Calculations on a Ti-on-Nb substitution (Ti_{Nb}) in Pt2NbSi3 [Pmc21, no. 26] (1 in 4) with DFT-PBEsol yield an electronic density of states near the Fermi level (within about 0.4 eV) of 0.348 states/eV per atom.
With DFT-PBE, we obtain for PbGaIn2Sr2 [P3m1, no. 156] (remark: doubtful) an electronic density of states near the Fermi level (within about 0.4 eV) of 0.455 states/eV per atom.
Calculations on a neutral Hf-site vacancy (V_{Hf}) in TiP-type HfP [P63/mmc, no. 194] (32-atom cell) with DFT-r2SCAN yield an electronic density of states near the Fermi level (within about 0.4 eV) of 0.309 states/eV per atom.
With DFT-PBE, we obtain for ordered W0.8Mo0.2N [Amm2, no. 38] an electronic density of states near the Fermi level (within about 0.4 eV) of 0.523 states/eV per atom.
Calculations on a neutral Si-on-Ge antisite (Si_{Ge}) (next to 3 C and 1 Si) in Ge2SiC [P3m1, no. 156] (36-atom cell) with GFN1-xTB (tight binding) yield an electronic density of states near the Fermi level (within about 0.4 eV) of 0.186 states/eV per atom.
Calculations on a Nb-on-vanadium substitution (Nb_{V}) in VMoS3Se [P3m1, no. 156] (1 in 4) with vdW-DF yield an electronic density of states near the Fermi level (within about 0.4 eV) of 0.260 states/eV per atom, a spin polarization near the Fermi level of -14.71 %, a cell spin magnetic moment of 3.217 Bohr magnetons and a highest spin magnetic moment among all atomic sites of 0.890 Bohr magnetons.
Calculations on Mo2Ta2HfC5 [C2/m, no. 12] with r2SCAN+SOC yield an electronic density of states near the Fermi level (within about 0.4 eV) of 0.307 states/eV per atom.
With DFT-PBEsol, we obtain for a Bi-on-Zr substitution (Bi_{Zr}) in rock-salt ZrC (1 in 16) an electronic density of states near the Fermi level (within about 0.4 eV) of 0.242 states/eV per atom.
Calculations on a neutral B interstitial in Ti4NbN5 [C2/m] (30-atom cell) with DFT (LDA) yield an electronic density of states near the Fermi level (within about 0.4 eV) of 0.396 states/eV per atom.
With DFT-r2SCAN, we obtain for CaMnSi [P4/nmm] an electronic density of states near the Fermi level (within about 0.4 eV) of 0.663 states/eV per atom, a spin polarization near the Fermi level of -27.84 % and a highest spin magnetic moment among all atomic sites of 2.623 Bohr magnetons. As measured, CaMnSi (P4/nmm) has an ordered moment of 3.27 μB (powder, for Mn, neutron diffraction).
Calculations on a N-on-O substitution (N_{O}) in Pb2Ag5O6 [P-31m, no. 162] (16.7% N) with r2SCAN+rVV10 (remark: doubtful) yield an electronic density of states near the Fermi level (within about 0.4 eV) of 0.098 states/eV per atom.
With DFT-r2SCAN, we obtain for InMg3Ag8La4 [Pm-3m, no. 221] an electronic density of states near the Fermi level (within about 0.4 eV) of 0.659 states/eV per atom and an excess enthalpy over a mechanical mixture of Fm-3m LaAg2In and Fm-3m LaAg2Mg of 4.001 meV/atom.
Calculations on a neutral Ge-on-In antisite in a sheet of GeIn2Te4 (28-atom cell) with DFT-PBEsol yield an electronic density of states near the Fermi level (within about 0.4 eV) of 0.331 states/eV per atom.
Calculations on a substitutional Ni atom (Ni_{Pt}) in fcc Pt (6.25% Ni) with LAK yield an electronic density of states near the Fermi level (within about 0.4 eV) of 1.520 states/eV per atom.
Calculations on TaAs [P-6m2] (under +1.5% of biaxial strain in the (0001) plane) with DFT (LDA) yield an electronic density of states near the Fermi level (within about 0.4 eV) of 0.212 states/eV per atom.
With DFT (LDA), we obtain for a Fe-on-Ni substitution (Fe_{Ni}) in CuNiTi [I4mm, no. 107] (1 in 9) an electronic density of states near the Fermi level (within about 0.4 eV) of 0.534 states/eV per atom.